DFT results

1. zinc-blende Si0.5Ge0.5: LDA bulk modulus 86 GPa
2. cubic ordered PbTi0.5Zr0.5O3 [Fm-3m]: PBE bulk modulus 165 GPa [measured: PbTi0.5Zr0.5O3 (alloy): bulk modulus 76 GPa (ceramic, sample possibly porous)]
3. hexagonal Au1 Ir1 Mn6 [P-6m2]: MACE-MPA-0 (machine-learned potential) bulk modulus 42 GPa
4. cuprite Cu2O: LDA (remark: doubtful) bulk modulus 155 GPa [measured: bulk modulus 112 GPa (cuprite, simple cubic, quoted earlier experiment)]
5. rhombohedral Li2 N6 Nb1 Os1 [R-3]: MACE-MPA-0 (machine-learned potential) bulk modulus 67 GPa
6. zinc-blende CdSe [F-43m]: AM05 bulk modulus 49 GPa [measured: CdSe (P63mc): bulk modulus 53.4 GPa]
7. monoclinic Ta1 W7 [P2/m]: GFN1-xTB (tight binding) bulk modulus 312 GPa
8. tetragonal Ca1 La1 Sn6 [P4/mmm]: PET-OMAD-S (machine-learned potential) bulk modulus 54 GPa